Within MACE-MPA-0 (machine-learned potential), AlGa2InO6 in R3 is found to have a G_Hill of 84.92 GPa, a Young's modulus E in the Hill approximation of 220.7 GPa, a single-crystal elastic constant C11 of 334.8 GPa, a single-crystal elastic constant C12 of 148.6 GPa, a single-crystal elastic constant C13 of 103.7 GPa and a single-crystal elastic constant C33 of 284.6 GPa.
Within GGA-PBEsol, Ni3PtSiGe3 in Pm is found to have an electronic DOS in a window of about ±0.2 eV centered on the Fermi energy of 0.327 states/eV per atom.
Within GGA-PBEsol, GeSi2O6 in C222 (uniaxially strained by -1.5% along [001]) is found to have a lattice parameter along the a axis of 5.171 Å, a cell length b of 9.114 Å, a c-axis length of 5.582 Å, a density of 2.838 g cm⁻³, a mean NN distance of 1.629 Å and a minimum first-shell coordination distance d_min of Si of 1.614 Å.
SnSiO4 in Cmmm was studied in LDA (remark: without LO-TO splitting), where its highest optical phonon frequency at Γ equals 843 cm^-1.
Within LDA, HgCdTe2 in P3m1 ((0001)-plane biaxial strain: +1%) is found to have an energy difference ΔE with respect to the unstrained lattice of 1.672 meV/atom and a mean in-plane normal stress in the tension-positive convention of 0.781 GPa.
NbAlN2Br2 in Pm ((100)-plane biaxial strain: +0.5%) was studied in PBE+D3(BJ), where its lattice parameter along the a axis equals 5.631 Å, its cell length b equals 3.277 Å, its c-axis length equals 5.688 Å, its density equals 4.896 g cm⁻³, its mean NN distance equals 2.193 Å and its minimum first-shell coordination distance d_min of N equals 1.918 Å.
Within PBE+D3(BJ), TiTa2Hf2Se10 in P3m1 ((0001)-plane biaxial strain: +1%) is found to have a computed VBM–CBM gap of 0.0 eV.
InNbSe2Te2 in P-6m2 was studied in rev-vdW-DF2, where its heat of formation equals -0.3 eV/atom.
Within PET-OMAD-S (machine-learned potential), Zn5S2Te3 in R3m (uniaxially strained by -1.5% along [1-100]) is found to have a volume of 24 Å³ per atom.
Mn2Na2KO4 in Cmcm was studied in r²SCAN, where its max. atomic spin moment ms equals 3.520 μB.
Pb3In2O5F2 in I4/mmm was studied in SevenNet-l3i5 (machine-learned potential), where its volume equals 16 Å³ per atom.
Within SevenNet-0+D3(BJ) (machine-learned potential), In3TeSeS in Cm (under an applied pressure of 1.5 GPa) is found to have a volume of 29 Å³ per atom.
Within GFN1-xTB (tight binding), Ti4MoN5 in R-3m (+2% biaxial strain in the (0001) plane) is found to have an energy difference ΔE with respect to the unstrained lattice of 7.365 meV/atom and a mean in-plane normal stress in the tension-positive convention of 4.311 GPa.
Within r²SCAN, W2MoTa in Pmmm (at the lattice parameters of TaNbW2) is found to have an electronic DOS in a window of about ±0.2 eV centered on the Fermi energy of 0.381 states/eV per atom and an average Fermi velocity of 7.474 10⁵ m/s.
Within GGA-PBEsol, AgHf2 in I4/mmm is found to have a heat of formation of -0.1 eV/atom.
GaAlY2O6 in R3 was studied in MACE-MPA-0 (machine-learned potential), where its lowest Γ-point phonon frequency excluding acoustic modes (imaginary reported as negative) equals 124.8 cm^-1.
Within LDA, MnThSe3 in Cmcm (remark: not the ground state) is found to have a magnetic moment per atom of 0.9 μ_B/atom.
Nb2SrBaO6 in Fm-3m was studied in GGA-PBE, where its electronic DOS in a window of about ±0.2 eV centered on the Fermi energy equals 0.253 states/eV per atom.
WN in I4/mmm (-1.2% biaxial strain in the (001) plane) was studied in GGA-PBE (remark: doubtful), where its energy difference ΔE with respect to the unstrained lattice equals 7.898 meV/atom.
Al3In3P5As in P3m1 was studied in GFN1-xTB (tight binding), where its lowest Γ-point phonon frequency excluding acoustic modes (imaginary reported as negative) equals 27.53 cm^-1.
Ni3Co3Mn2 in P-4m2 was studied in GGA-PBE, where its electronic DOS in a window of about ±0.2 eV centered on the Fermi energy equals 1.347 states/eV per atom, its spin polarisation near the Fermi level equals 20.53 % and its max. atomic spin moment ms equals 2.611 μB.
Mg5Se2Te3 in R3m was studied in HSE06, where its computed smallest valence-to-conduction band gap at the same k-point equals 2.575 eV.
Within PBE+D3(BJ), Ga2PAs in Cm is found to have a volume of 22 Å³ per atom.
Within MACE-MPA-0 (machine-learned potential), TaWSi in Cmcm (remark: doubtful: it relaxed to a cell whose proportions differ from the given one's by over 8%) is found to have a volume of 15 Å³ per atom.
Within GGA-PBEsol, Ni3PtSi4 in Pm ((001)-plane biaxial strain: -1.6%) is found to have a lattice parameter along the a axis of 5.146 Å, a cell length b of 3.354 Å, a c-axis length of 11.52 Å, a density of 8.072 g cm⁻³, a mean NN distance of 2.296 Å and a minimum first-shell coordination distance d_min of Ni of 2.214 Å.
Experimentally, TiN (Fm-3m) has a volume of 9.49 Å³/atom (diffraction). δ-titanium mononitride was studied in GFN1-xTB (tight binding), where its volume equals 9 Å³ per atom.
Experimentally, MnTe (P63/mmc) has a = 4.13 Å (NiAs type). Within GGA-PBE, α-manganese(II) telluride (remark: doubtful) is found to have a lattice parameter along the a axis of 4.119 Å, a c-axis length of 6.490 Å, a mean NN distance of 2.879 Å, a minimum first-shell coordination distance d_min of Te of 2.879 Å and a maximum first-shell bond length around tellurium of 2.879 Å.
Within PBE+U, EuAuSiGe2 in Cmmm is found to have a volume of 22 Å³ per atom.
Within GGA-PBE, RuNi in P4/mmm is found to have an electronic DOS in a window of about ±0.2 eV centered on the Fermi energy of 1.431 states/eV per atom and an average Fermi velocity of 3.551 10⁵ m/s.
Zn3CaO4 in Amm2 ((010)-plane biaxial strain: -2%) was studied in HSE06@PBE, where its computed VBM–CBM gap equals 3.1 eV.
Within GGA-PBE, SnHfSi2O8 in I-4m2 is found to have a bulk modulus of 195 GPa.
NbVTa2O10 in Amm2 (under an applied pressure of 5 GPa) was studied in GGA-PBE, where its volume equals 16 Å³ per atom.